{"compound": "O2 Sc2 Te1", "space_group": "I4/mmm, No. 139", "system": "+1% axial strain in the [001] direction", "method": "PW91", "remark": "doubtful: the gap is so narrow that the bands may be crossed or inverted", "computed band gap [eV]": 0.12}
{"compound": "ordered Hg₀.₆Zn₀.₂Cd₀.₂Se₀.₂Te₀.₈", "space_group": "Cm, No. 8", "system": "+2.4% (010) biaxial strain", "method": "r²SCAN", "computed band gap [eV]": 0.00}
{"compound": "4H-silicon carbide", "system": "(0001) plane strained biaxially by -4.5%, remaining dimensions unchanged", "method": "HSE06@PBE", "computed band gap [eV]": 2.81, "experiment": "unstrained SiC (4H, P63mc): band gap 3.23 eV (indirect)"}
{"compound": "Mg3 S1 Te2", "space_group": "P3m1, No. 156", "method": "GW (G0W0@PBE)", "computed band gap [eV]": 2.88}
{"compound": "Ca1 O6 Pb1 Sn2", "space_group": "Amm2, No. 38", "method": "GGA-PBE", "remark": "doubtful", "computed band gap [eV]": 1.13}
{"compound": "ordered GaP₀.₅As₀.₅", "space_group": "P3m1, No. 156", "system": "-1.5% (0001) biaxial strain", "method": "WC", "computed band gap [eV]": 0.89, "experiment": "unstrained GaP0.5As0.5 (alloy, F-43m): band gap 2.05 eV"}
{"compound": "WZ indium phosphide", "method": "GW (G0W0@PBE)", "computed band gap [eV]": 1.14, "experiment": "InP (P63mc): band gap 1.42 eV (nanostructure, 300 K, photoluminescence)"}
{"compound": "Zr3SiO8", "space_group": "P-43m", "system": "+3.6% uniaxial strain along [110], other dimensions held", "method": "GGA-PBE", "computed band gap [eV]": 3.56}